Calculated properties

PET-OMAD-S (machine-learned potential) gives ScPb₃S₄ (space group #221) (remark: doubtful: the cell and its end members may not have kept one structure) a ΔH_mix relative to ScS (Fm3̄m) and PbS (Fm3̄m) of 163.9 meV atom⁻¹. PET-OMAD-S (machine-learned potential) predicts that ThCr2Si2-type SrCo₂Si₂ has a stiffness matrix element C44 of 87.11 GPa, a Hill-averaged Poisson ratio of 0.187, an isotropic aggregate V_P of 5.744 km s⁻¹, an isotropic aggregate V_S of 3.563 km s⁻¹ and a Debye temperature from elastic constants of 465.4 K. DFT (PBEsol) predicts that hexagonal close-packed Re has a product of resistivity and electron mean free path along the c direction of 4.489 10⁻¹⁶ Ω m². DFT (PBEsol) predicts that α-B (space group R-3m) (at 5 GPa) has a mean atomic volume of 7 Å³ per atom. Experiment gives B (R-3m) at ambient pressure a volume of 7.32 Å³/atom (diffraction).